PtLaI in P-3m1, #164, +2.25% biaxial strain in the (0001) plane, other dimensions held; M06-SX; calculated lowest direct bandgap: 1.455 eV
CaSr2BaSe4 in P2/m, #10, -3% uniaxial strain along [100]; r2SCAN; calculated lowest direct bandgap: 2.385 eV
Ba2AgP in R-3m; LDA; calculated lowest direct bandgap: 0.603 eV
orthorhombic SnS in Pnma, #62; WC; calculated lowest direct bandgap: 1.113 eV [experiment: smallest direct gap = 1.3 eV (orthorhombic, bulk)]
In2GeF4 in I4/mmm, #139; MS0; calculated lowest direct bandgap: 2.039 eV
ZnMgO2 in Pmn2_1, #31; DD-r2SCANH; calculated lowest direct bandgap: 4.727 eV [experiment: ZnMgO2 (alloy, P63mc): band gap = 4.5 eV (film)]
CuAgB2S4 in I-4, +2.4% biaxial strain in the (100) plane; HSE06; calculated lowest direct bandgap: 3.166 eV; strain energy: 8.011 meV atom⁻¹; direction-averaged in-plane stress σ_ip (positive for tension): 3.470 GPa
4H-Ge, -2.4% uniaxial strain along [11-20], other dimensions held; GW (G₀W₀@HSE06); calculated lowest direct bandgap: 0.878 eV
GaIn4PAs4 in R3m, #160; HSE06; calculated lowest direct bandgap: 0.550 eV
HfSn4Se10 in P-3m1; optB86b-vdW; calculated lowest direct bandgap: 0.860 eV
BiGaTe3 in Cmc21; DD-PBE0; calculated lowest direct bandgap: 1.330 eV
AuAg3Se2 in R32, #155; HSE06; calculated lowest direct bandgap: 2.123 eV [experiment: AuAg3Se2 (I4132): band gap = 0.9 eV (powder, diffuse reflectance)]
AlBAs2 in P-4m2; HSE06; calculated lowest direct bandgap: 1.417 eV
HfMgN2 in I4_1/amd, #141; LDA (VWN); calculated lowest direct bandgap: 0.630 eV
CuSr2LiSb2 in P-6m2, #187; HSE06; calculated lowest direct bandgap: 1.368 eV; harmonic mean of the directional hole effective masses: 0.156 m_e
GaGeIO6 in P312, #149, on the lattice of GaPbIO6; evGW0@r2SCAN; calculated lowest direct bandgap: 4.094 eV
chalcopyrite LiInSe2 in I-42d; HSE06; calculated lowest direct bandgap: 2.585 eV [experiment: LiInSe2 (orthorhombic, Pna21): band gap = 2.86 eV (direct)]
Ga5P3Sb2 in R3m, #160; PBEsol0; calculated lowest direct bandgap: 0.931 eV
TlSbF6 in C2/m, -0.5% biaxial strain in the (001) plane; sX-LDA; calculated lowest direct bandgap: 5.027 eV
CsInZrF6 in C2; SCAN0; calculated lowest direct bandgap: 5.969 eV
delafossite CuScO2 in R-3m, #166, -2.4% uniaxial strain along [0001]; sX-LDA; calculated lowest direct bandgap: 4.125 eV [experiment: unstrained CuScO2 (3-layer polytype, R-3m): optical gap = 3.88 eV (powder, UV-vis absorption spectra)]
GaAlS2Se in Cm, -2.4% uniaxial strain along [010]; evGW@r2SCAN; calculated lowest direct bandgap: 3.701 eV
NaHS in I4/m, #87, +2.4% biaxial strain in the (001) plane, other dimensions held; PBEsol; calculated lowest direct bandgap: 2.786 eV
ZrS2 in R-3m, #166, +0.5% biaxial strain in the (0001) plane; MS0; calculated lowest direct bandgap: 1.850 eV